{"formula": "rhombohedral BaBiO3", "sg": "R-3", "case": "+1.6% uniaxial strain along [0001]", "xc": "r2SCAN+D3(BJ)", "atomic volume [Å3/atom]": 16.5, "observed": "unstrained BaBiO3 (R-3): volume = 16.52 Å³/atom (diffraction)"}
{"formula": "Sn₂CdAs₂", "sg": "R3̄m, no. 166", "xc": "TM", "remark": "doubtful: it includes the strain energy of another functional's geometry", "E_f [eV per atom]": -0.10}
{"formula": "RuCo₂Si₂", "sg": "I4/mmm, no. 139", "case": "+2% biaxial strain parallel to (001), zero out-of-plane strain", "xc": "LDA", "computed band gap Eg [eV]": 0.00}
{"formula": "Cu₄FeS₄", "sg": "I4̄2m, no. 121", "case": "+2% uniaxial deformation along [001]", "xc": "HISS", "density of electronic states g(E) within roughly 0.2 eV on either side of the Fermi level [states/eV per atom]": 0.262, "spin polarization near EF [%]": 89.80, "maximum spin magnetic moment on a single atom [Bohr magnetons]": 3.699, "total energy per atom referenced to zero strain [meV atom⁻¹]": 1.277, "uniaxial stress (tension positive) [GPa]": 1.176}
{"formula": "Al₂BeTe₃Se", "sg": "P1, no. 1", "case": "+3% uniaxial deformation along [100]", "xc": "HISS", "computed band gap Eg [eV]": 2.71}
{"formula": "CuGaSe2", "sg": "P42/m", "xc": "r²SCAN", "shear modulus (VRH average) [GPa]": 5.99, "isotropic Young's modulus in the Voigt–Reuss–Hill (VRH) scheme [GPa]": 15.25, "C11 [GPa]": 17.76, "C12 [GPa]": 4.89, "C13 [GPa]": 3.65}
{"formula": "NiTiZr₂", "sg": "P4mm, no. 99", "xc": "r²SCAN", "density of electronic states g(E) within roughly 0.2 eV on either side of the Fermi level [states/eV per atom]": 1.075, "mean Fermi velocity ⟨vF⟩ [10⁵ m/s]": 2.363, "Drude plasma energy ħω_p averaged over directions [eV]": 3.482, "in-plane Drude plasma frequency [eV]": 3.696, "Drude plasma frequency for light polarized along c [eV]": 3.009, "product of resistivity and electron mean free path, averaged over directions [10⁻¹⁶ Ω m²]": 12.25}
{"formula": "LuCuSe2", "sg": "R-3m", "xc": "DD-RSH-CAM", "computed direct gap Eg,dir [eV]": 3.908}